DFT results

orthorhombic ordered PbZr0.5Ti0.5O3 (Amm2), +2.25% equibiaxial strain in (001), other strain components zero by GGA-PBEsol (remark: doubtful) => electron effective mass m* 0.49 m_e
rhombohedral Fe4NiMgO8 (R3m), (0001) plane strained biaxially by -2.4% by LAK (remark: not the ground state) => magnetization M 1.57 Bohr magnetons per atom; vs experiment: Fe4NiMgO8 (alloy, Fd-3m): saturation moment per atom = 0.2132 μB (nanostructure, 5 K, SQUID saturation magnetization)
MoWO6 (P4mm), -1.2% biaxial strain in the (110) plane by CHGNet 0.3.0 (machine-learned potential) (remark: doubtful: the cells may differ in a second way, such as a distortion that only some of them made, so their differences needn't come from the stated change) => energy relative to the unstrained structure 5.116 meV/atom
tetragonal ordered BaHf0.5Zr0.5O3 (P4/mmm), lattice parameters set to Pb2HfZrO6 values by r²SCAN => electron effective mass m* 0.50 m_e
MgZn2O3 (P3m1), -1.5% biaxial strain in the (0001) plane by PET-OMAD-S (machine-learned potential) => energy relative to the unstrained structure 3.720 meV/atom, mean in-plane stress (negative in compression) -3.321 GPa
monoclinic ordered AlP0.25As0.5Sb0.25 (Pm), (010) plane strained biaxially by -0.75% by GGA-PBEsol => average volume per atom 23.5 Å3/atom
orthorhombic ordered W0.75Mo0.25O3 (Pmm2), ε_[010] = +2.4%, uniaxial by PET-OMAD-S (machine-learned potential) => energy relative to the unstrained structure 4.947 meV/atom, tension-positive uniaxial stress 4.841 GPa
trigonal WRuCN (P3m1) by MS2 => calculated electronic band gap 0.00 eV
C (R-3m), -0.8% biaxial strain in the (0001) plane by LDA (remark: without LO-TO splitting) => top zone-centre optical mode 1660 cm^-1; vs experiment: unstrained C (diamond, Fd-3m): highest zone-centre phonon = 1332 cm⁻¹ (single crystal, Raman)
orthorhombic ordered In0.25Al0.75P0.5As0.5 (Fmm2) by GGA-PBEsol => formation energy from the elements -0.42 eV/atom
TaNbV4 (F-43m), on the lattice of TaNbCr4 by GGA-PBEsol => calculated electronic band gap 0.00 eV
hexagonal SbVP2Cl2 (P-6m2) by PBE+D3(BJ) => D(E) averaged from about 0.2 eV below to about 0.2 eV above EF 0.519 states/eV per atom, spin polarization P close to the Fermi level -3.76 %, maximum atom-resolved spin moment 0.184 μ_B
tetragonal Sn3ZrO8 (P-4m2) by rigid-ion Morse (force field) => average volume per atom 13.5 Å3/atom
Fe3TeO6 (R-3), on the lattice of Mn3TeO6 by GGA-PBEsol (remark: doubtful: the cells may be in different spin or electronic states, so their differences needn't come from the stated change) => magnetization M 1.30 Bohr magnetons per atom
orthorhombic Ag3Ru3Mo2 (Amm2), strained +5.4% in shear between [001] and [010] by GGA-PBE => D(E) averaged from about 0.2 eV below to about 0.2 eV above EF 0.671 states/eV per atom
CuAu-ordered In0.5Ga0.5Sb (P-4m2), +1% equibiaxial strain in (001), other strain components zero by CHGNet 0.3.0 (machine-learned potential) => minimum optical phonon frequency ω_min at the Γ point (imaginary modes negative) 37.52 cm^-1